Computed values

r2SCAN+rVV10 shifted to the HSE06 gap gives Cs2CeGdS4 in P-3m1 a direct absorption onset at α = 1 μm⁻¹ of 2.96 eV, a theoretical onset–gap separation (E_onset − E_gap) of 0.19 eV, a direct absorption onset at α = 10 μm⁻¹ of 5.28 eV, a direct contribution to the absorption coefficient at 589 nm of 0.00 per μm and a maximum theoretical PV efficiency for a 0.5-micrometer-thick absorber (direct absorption only) of 4.6 %. r²SCAN predicts that CuPd2S4 in Fd-3m has a real permittivity ε′ at 633 nm of 4.4 and an absorptive part ε2 of the complex permittivity for 633 nm light of 26. r²SCAN predicts that Zr4Al11Si in Pmmm has an enthalpy of formation of -0.50 eV per atom. r²SCAN gives La4Au3Ga in Pmm2 an average La Bader charge of 1.43 e, an average Au Bader charge of -1.52 e and an average Ga Bader charge of -1.17 e. r²SCAN predicts that Pd4Pt5Ag2 in C2/m has a theoretical band gap in the presence of spin-orbit coupling of 0.00 eV. r²SCAN predicts that La2RuAgN in P4/mmm has a G-modulus of 41.8 GPa, a modulus of elasticity of 110 GPa, a Poisson's ratio of 0.32, a density of 7.72 g cm⁻³, an incompressibility K of 96.8 GPa and a Ranganathan–Ostoja-Starzewski anisotropy index of 1.7. r2SCAN+U predicts that In2NpI4Br2 in C2/m has a largest sphere-integrated spin magnetic moment of 3.06 μB. r2SCAN+rVV10 predicts that C7H7BrN2O in P-1 has a linear pressure coefficient of Eg of 0.6 meV/GPa, a theoretical band gap volume deformation potential of -0.01 eV, a theoretical direct band gap deformation potential ∂Eg,dir/∂ln V of -0.01 eV and an incompressibility K of 13.8 GPa. r²SCAN predicts that Ag3(NO3)2(SCN) in P-1 has a linear pressure coefficient of Eg of -55.2 meV/GPa, a theoretical band gap volume deformation potential of 1.63 eV, a theoretical direct band gap deformation potential ∂Eg,dir/∂ln V of 0.36 eV and an incompressibility K of 29.5 GPa. r²SCAN predicts that BaPd4As3 in P4/mmm has a 5p orbital population per Ba atom (occupied states) of 6.0, an occupied Ba 5p band center relative to the Fermi level of -13.96 eV, a 4d orbital population per Pd atom (occupied states) of 9.2, an occupied Pd 4d band center relative to the Fermi level of -3.40 eV, a 4s orbital population per As atom (occupied states) of 1.7 and an occupied As 4s band center relative to the Fermi level of -11.43 eV. r2SCAN+rVV10 predicts that C14H12BClN2O2 in C2/m has an effective hole mass along a direction tilted 2° from the c axis of 10 m_0. r2SCAN+rVV10 predicts that C24H14O4 in P-1 has an electron band mass of 4.20 m_0. r²SCAN predicts that CaAgZn11 in C2/m has a DOS at EF of 0.34 per eV per atom. r²SCAN gives Ba2Pd6ZnBi in C2/m a magnitude of the Zn quadrupole coupling constant of 31.9 MHz, a max. NQR freq. (Zn) of 9.55 MHz, a zz component of the Bi electric-field-gradient tensor in its principal axis system of -21.3 ×10²¹ V/m², a ηQ(Bi) of 0.01, a magnitude of the Bi quadrupole coupling constant of 218 MHz and a max. NQR freq. (Bi) of 36.3 MHz. r2SCAN+U predicts that YCo4Au3O12 in Im-3 has a G-modulus of 137 GPa, a modulus of elasticity of 345 GPa, a Poisson's ratio of 0.26, a density of 9.39 g cm⁻³, an incompressibility K of 238 GPa and a Ranganathan–Ostoja-Starzewski anisotropy index of 0.01. r²SCAN gives TaNb2Ir3 in P4/mmm an average Ta Bader charge of 1.33 e, an average Nb Bader charge of 1.22 e and an average Ir Bader charge of -1.25 e. r2SCAN + spin-orbit coupling gives AlH3 in R-3c a spin splitting of the valence band of 0.00 meV, a VB spin-splitting coefficient α of 0.00 eV Å, a CB spin splitting of 0.00 meV and a spin-splitting coefficient α for conduction electrons of 0.00 eV Å. r²SCAN gives U2Co3BeSi4 in P-4m2 an average Bader volume per U atom of 19.1 Å³, an average Bader volume per Co atom of 13.8 Å³, an average Bader volume per Be atom of 3.0 Å³ and an average Bader volume per Si atom of 15.3 Å³. r2SCAN+U gives Ca2CrTiO6 in P21/c an enthalpy of formation of -3.05 eV per atom. HSE predicts that NiTiO3 in P1 has a theoretical band-gap energy of 3.65 eV. r2SCAN+rVV10 predicts that CsKNbSe2S in C2/m has an energy separation between the two highest valence bands of 1.30 eV. r²SCAN gives YWO4Cl in C2/m a theoretical minimum vertical band gap in the presence of SOC of 3.98 eV. r2SCAN+rVV10 predicts that C23H19N3S2 in C2 has a mean atomic volume of 9.8 Å³ per atom. Experiment gives C23H19N3S2 (C2) a volume of 10.17 Å³/atom (173 K, diffraction). r2SCAN+rVV10 predicts that KPbGaTe3 in Cmcm has a zz component of the Ga electric-field-gradient tensor in its principal axis system of -6.60 ×10²¹ V/m², a ηQ(Ga) of 0.50, a magnitude of the Ga quadrupole coupling constant of 27.3 MHz and a max. NQR freq. (Ga) of 14.2 MHz. r²SCAN gives Pd5BiAs in P4/mmm an interband contribution to ε2 at 0.5 eV of 44, an interband contribution to ε2 at 0.75 eV of 26, an interband contribution to ε2 at 1 eV of 21, an interband contribution to ε2 at 1.25 eV of 26, an interband contribution to ε2 at 1.5 eV of 29 and an interband contribution to ε2 at 2 eV of 22. r²SCAN predicts that AuAlSn in P4/nmm has a spectral width of the indefinite-permittivity range of 0.00 eV and a ⟨ε2^inter⟩ (800–2500 nm) of 40. r2SCAN+U+rVV10 shifted to the HSE06 gap predicts that K3Na3FeCl8 in C2/m has a refractive index in the long-wavelength limit of 1.60, an optical dielectric constant of 2.55, a refractive index at 589 nm of 1.62, a birefringence Δn at long wavelengths of 0.008, a birefringence (λ = 589 nm) of 0.009 and a V-number of 44. r2SCAN+rVV10 predicts that C7H7CuINO2 in P21/c has a density of states effective mass for electrons of 3.8 m_0, an effective density of states in the conduction band at 300 K of 1.9e+20 cm⁻³, an energy difference between the first and second conduction bands of 0.00 eV, a hole effective mass of 4.3 m_0, a m*_DOS,h of 4.7 m_0 and a valence band effective density of states Nv at 300 K of 2.6e+20 cm⁻³. r²SCAN predicts that ScZrBi in I4/mmm has an elastic modulus c11 of 107 GPa, an elastic modulus c12 of 67.7 GPa, an elastic modulus c13 of 53.9 GPa, an elastic modulus c33 of 157 GPa, an elastic modulus c44 of 34.8 GPa and an elastic modulus c66 of 51.0 GPa. r²SCAN predicts that Ba2LaHfO6 in C2/m has a zz component of the Ba electric-field-gradient tensor in its principal axis system of -5.99 ×10²¹ V/m², a ηQ(Ba) of 0.75, a magnitude of the Ba quadrupole coupling constant of 34.2 MHz, a max. NQR freq. (Ba) of 18.6 MHz, a zz component of the La electric-field-gradient tensor in its principal axis system of -3.57 ×10²¹ V/m² and a ηQ(La) of 0.45. r2SCAN+rVV10 gives Y3InTe6 in Cmc21 an effective mass of electrons along the crystallographic c axis of 0.38 m_0, an electron effective mass me* along the b direction of 0.69 m_0 and an electron effective mass along a of 1.5 m_0. r²SCAN predicts that Pd2Pt9Ag in P4/mmm has an enthalpy of formation of -0.02 eV per atom.